Computed values

Ir$_{4}$ScY (F$\bar{4}$3m, cubic) | DFT-PBEsol | volume: 17 Å³ per atom
PtMn (P4/mmm) | DFT-PBEsol (remark: doubtful: the run may have ended in a false, metastable or unconverged electronic or spin state) | volume: 14 Å³ per atom; vs measured: volume 14.66 Å³/atom (diffraction)
As$_{2}$B$_{3}$Sb (Imm2, orthorhombic) | DFT-r2SCAN | volume: 15 Å³ per atom
Co$_{3}$Ni$_{2}$Pd$_{5}$ (P3m1, trigonal) | SevenNet-0 (machine-learned potential) | volume: 13 Å³ per atom
Hf$_{4}$Se$_{10}$Zr (P$\bar{3}$m1, trigonal), (0001) in-plane biaxial strain of +2.4% | MACE-MPA-0+D3(BJ) (machine-learned potential) | volume: 25 Å³ per atom
BNi$_{3}$Ta$_{3}$ (Fd$\bar{3}$m, cubic) | DFT-PBE | volume: 13 Å³ per atom
beta-NiZn (Pm$\bar{3}$m, cubic) | RPBE | volume: 12 Å³ per atom; vs measured: volume 12.30 Å³/atom (diffraction)
Na4I3Cl (Pm-3m) | PET-MAD-S 1.6+D3(BJ) (machine-learned potential) | volume: 30 Å³ per atom
Ag$_{2}$Al$_{2}$Au$_{3}$Cu$_{2}$ (P3m1, trigonal), under 6 GPa | DFT-PBEsol | volume: 15 Å³ per atom
CuTe$_{2}$Y (P3m1, trigonal), (10$\bar{1}$0) in-plane biaxial strain of -1.2% | DFT (LDA) | volume: 26 Å³ per atom
L12 lanthanum tristannide (Pm$\bar{3}$m, cubic), ε_[001] = +2.25%, uniaxial | DFT-r2SCAN | volume: 28 Å³ per atom; vs measured: unstrained LaSn3 (Pm-3m): volume 27.34 Å³/atom (diffraction)
Cr$_{5}$Li$_{4}$O$_{16}$Sn$_{3}$ (Cm, monoclinic) | PBE+U | volume: 11 Å³ per atom
C$_{2}$SiSn (P$\bar{4}$m2, tetragonal), (100) in-plane biaxial strain of -1% | DFT-PBEsol | volume: 13 Å³ per atom
SnGeBi2Te5 (Cm), +1.2% uniaxial strain along [100] | DFT-PBEsol | volume: 33 Å³ per atom
ReMo₃S₅Se₃ (Pm), +2% [010] uniaxial strain | PBE+D3(BJ) | volume: 18 Å³ per atom
Cu3Au-type MnPt$_{3}$ | optB88-vdW | volume: 15 Å³ per atom; vs measured: volume 14.83 Å³/atom (diffraction)
Ni4N (Pm-3m) | DFT-r2SCAN | volume: 10 Å³ per atom
Ta2TiC3 (Immm) | MACE-MPA-0 (machine-learned potential) | volume: 11 Å³ per atom
MnO$_{2}$Zn (Pmc2$_{1}$, orthorhombic), (001) in-plane biaxial strain of -3% | optB88-vdW | volume: 13 Å³ per atom
AuO$_{8}$SbTe$_{2}$ (P2, monoclinic) | DFT-PBEsol | volume: 15 Å³ per atom
Ba$_{2}$BiNbO$_{6}$ (P4/mmm, tetragonal) | DFT-PBEsol | volume: 16 Å³ per atom
B2 RuTi (Pm$\bar{3}$m, cubic) | DFT (LDA) | volume: 14 Å³ per atom; vs measured: volume 14.47 Å³/atom (diffraction)
HgS$_{4}$Se$_{2}$Zn$_{5}$ (Cm, monoclinic) | Stillinger-Weber (force field) | volume: 22 Å³ per atom
AgBr$_{6}$Na$_{2}$Y (Fm$\bar{3}$m, cubic) | DFT-PBE | volume: 35 Å³ per atom
MgPb (Pmma, orthorhombic), ε_[010] = +2%, uniaxial | DFT-PBE (remark: doubtful: the cell may not be fully relaxed) | volume: 27 Å³ per atom
SSe$_{2}$Sn$_{4}$Te (Pm, monoclinic) | DFT (LDA) | volume: 26 Å³ per atom
Fe7Co5Ni2 (P2/m), -1% uniaxial strain along [001] | MACE-MPA-0 (machine-learned potential) | volume: 12 Å³ per atom
BrClLi$_{6}$O$_{2}$ (P4/mmm, tetragonal), ε_[001] = +1.2%, uniaxial | MACE-MPA-0 (machine-learned potential) | volume: 12 Å³ per atom
CoOSSr (Pmmm, orthorhombic), under 2 GPa | DFT-PBE | volume: 18 Å³ per atom
Pb$_{2}$SSe (P4/nmm, tetragonal) | rev-vdW-DF2 | volume: 28 Å³ per atom
Al$_{3}$Co$_{4}$Fe (P4/mmm, tetragonal), (100) in-plane biaxial strain of +1% | EAM (force field) | volume: 13 Å³ per atom
AuBe (P213) | DFT-r2SCAN | volume: 13 Å³ per atom; vs measured: volume 12.71 Å³/atom (diffraction)